NbMoSi4 (P4/mmm) was studied in HSE06, where its volume equals 13.9 Å³ per atom.
InGa2BSb4 (R3m) was studied in MACE-MPA-0 (machine-learned potential), where its volume equals 28.4 Å³ per atom.
Within r2SCAN, tetragonal SiS2 (+1.6% biaxial strain parallel to (001)) is found to have a volume of 22.6 Å³ per atom. Measurements on unstrained SiS2 (I-42d) find a volume of 21.34 Å³/atom (diffraction).
Within vdW-DF3-opt1, Ag3VS3Se (R3m) is found to have a volume of 25.8 Å³ per atom.